{"compound": "tetragonal K2HgO2", "space_group": "I4/mmm", "system": "-3% biaxial strain in the (110) plane", "method": "PBEsol", "a-axis lattice constant [Å]": 3.857, "c-axis lattice parameter [Å]": 13.45, "mass per unit volume [g/cm^3]": 5.166, "mean nearest-neighbour distance [Å]": 2.175, "minimum distance from K to its nearest neighbors [Å]": 2.513, "d_max from K to its first coordination shell [Å]": 2.811, "experiment": "unstrained K2HgO2 (I4/mmm): a = 3.92, c = 13.974 Å (diffraction)"}
{"compound": "cubic Ir3Ge7", "space_group": "Im-3m", "system": "-1% uniaxial strain along [001]", "method": "PBEsol", "density of states N(E) averaged over approximately E_F ± 0.4 eV [states/eV per atom]": 0.196, "energy relative to the unstrained structure [meV per atom]": 1.320, "uniaxial stress (tension positive) [GPa]": -2.446}